DFT results

Calculations on Si3Ge2Sn (I-4m2) with r²SCAN yield a K_0 of 77 GPa.
With GGA-PBEsol, we obtain for LuCuO2 (R-3m) (remark: doubtful) a m_h* (harmonic average over directions) of 1.382 m_0.
Calculations on SrPtGa2Si (I4mm) (at a pressure of 10 GPa) with GGA-PBEsol yield a theoretical E_gap of 0.00 eV.
Calculations on HfPtS3Te (P3m1) with r2SCAN+SOC yield a theoretical E_gap of 0.33 eV.
With mBJ, we obtain for ZrSb2O6F2 (P-3m1) a m_h* (harmonic average over directions) of 3.211 m_0.
When TaS2 (Fmm2) is measured, the volume is 35.06 Å³/atom (diffraction). With SevenNet-l3i5 (machine-learned potential), we obtain for TaS2 (P21/c) a volume per atom of 19.8 A^3/atom.
Calculations on Zr3TiO8 (I-42m) ((001) plane strained biaxially by +0.8%) with rigid-ion Morse (force field) yield a volume per atom of 11.3 A^3/atom.
Calculations on Sc2Rh4ZnGe (R-3m) with r²SCAN yield a K_0 of 180 GPa.